DFT results

| crystal | space group | case | experiment | functional | result |
|---|---|---|---|---|---|
| double perovskite Ba2MgMoO6 | - | - | - | GGA-PBE | enthalpy of formation -2.63 eV/atom |
| RbHS·H2O | No. 36 | - | - | rev-vdW-DF2 | V/N 16.5 Å^3/atom |
| TlNbF3 | Pm-3m | - | - | r²SCAN | mass density 7.03 g/cm³; crystal binding energy relative to isolated atoms 4.40 eV/atom; N(EF) 0.40 per eV per atom |
| BaNi2Ge2O8 | No. 2 | element: Li | - | r2SCAN+U | average binding energy Eb of Li in the voids of the host lattice 3.94 eV/atom; average lithium insertion voltage 3.94 V; volumetric swelling on lithium uptake -0.3 %; moles of Li atoms taken up per mole of host formula units 2; energy above competing phases after full Li insertion 21 meV atom⁻¹ |
| S2O3F4 | R3 | - | - | r2SCAN+D4 | mass density 2.30 g/cm³; energy relative to competing phases 106 meV atom⁻¹ |
| Pb3WO6 | No. 8 | - | - | r2SCAN+rVV10 | V/N 16.5 Å^3/atom |
| Ba2Cu3O4Cl2 | No. 139 | - | - | r2SCAN+rVV10 | Young's modulus 70 GPa |
| LuPdGe2 | No. 71 | - | - | r²SCAN | compression modulus 111 GPa |
| CdSeS | P213 | - | - | r²SCAN | V/N 23.0 Å^3/atom |
| Y2Rh2In | No. 127 | - | - | r²SCAN | mass density 7.85 g/cm³; crystal binding energy relative to isolated atoms 5.11 eV/atom; N(EF) 0.54 per eV per atom |
| K2NiF4 | No. 139 | - | - | r2SCAN+U | enthalpy of formation -2.77 eV/atom |
| cordierite (Mg2Al4Si5O18) | - | - | - | r²SCAN | magnetization M 0.00 μB per atom |
| Ba2ZnAs2 | No. 72 | - | volume 30.14 Å³/atom (200 K, diffraction) | r2SCAN+rVV10 | V/N 30.2 Å^3/atom |
| NbTcB | P-62m | - | - | r²SCAN | V/N 12.4 Å^3/atom |
| AmIn | No. 123 | - | - | r²SCAN | compression modulus 41 GPa |
| Li4AlVN4 | P2/m | no spin | - | HSE | enthalpy of formation -0.75 eV/atom |
| Pr2Lu4O9 | No. 8 | - | - | GGA-PBEsol | V/N 13.8 Å^3/atom |
| cubic Rb2SnI6 | - | - | - | r2SCAN+rVV10 | shear modulus μ 7 GPa; Young's modulus 18 GPa |
| LiEuP | No. 194 | - | - | r2SCAN+rVV10 | enthalpy of formation -1.18 eV/atom |
| GdB2C | No. 65 | - | - | r²SCAN | shear modulus μ 133 GPa; Young's modulus 317 GPa |
| LiHS | No. 5 | - | LiHS (P42/mmc): density 1.38 g/cm³ | r²SCAN | mass density 1.40 g/cm³; energy relative to competing phases -25 meV atom⁻¹; crystal binding energy relative to isolated atoms 3.15 eV/atom |
| GdBi2O4Br | P4/mmm | pH: 7 | - | a Pourbaix diagram (r2SCAN+rVV10, with tabulated energies of ions and oxides) | ΔG_pbx (pH 7, 0.8 V) 0.00 eV/atom; dissolved plus gaseous atom fraction on an O- and H-free basis (pH = 7, E = 0.8 V) 0.0 %; volume ratio of oxygen-containing solid products to the parent phase at pH 7 and 0.8 V 0.0 |
| ScHf3AuZn | No. 99 | - | - | r²SCAN | V/N 20.0 Å^3/atom |
| Ca3Ge2O4Te3 | No. 160 | - | - | r2SCAN+rVV10 | magnetization M 0.00 μB per atom |
| ZrTiAl | No. 194 | - | - | r²SCAN | mass density 4.96 g/cm³; energy relative to competing phases 35 meV atom⁻¹; crystal binding energy relative to isolated atoms 5.02 eV/atom; N(EF) 0.93 per eV per atom |
| CuMoO4 | No. 84 | - | - | r²SCAN | mass density 2.71 g/cm³; energy relative to competing phases 70 meV atom⁻¹; crystal binding energy relative to isolated atoms 5.06 eV/atom |
| V3O5F | No. 7 | - | - | r2SCAN+U+rVV10 | enthalpy of formation -2.61 eV/atom |
| PbBeSiO4 | No. 173 | - | - | GGA-PBE | enthalpy of formation -2.33 eV/atom |
| YBiTe3 | No. 166 | - | - | HSE | theoretical VBM–CBM gap 1.03 eV |
| Co3O4 | No. 82 | - | Co3O4 (Fd-3m): volume 9.37 Å³/atom (diffraction) | r2SCAN+U | V/N 13.2 Å^3/atom |
| TlZnScTe3 | No. 160 | - | - | HSE | theoretical VBM–CBM gap 0.84 eV |
| Ra2AcBiO6 | No. 87 | - | - | r2SCANh | magnetization M 0.00 μB per atom |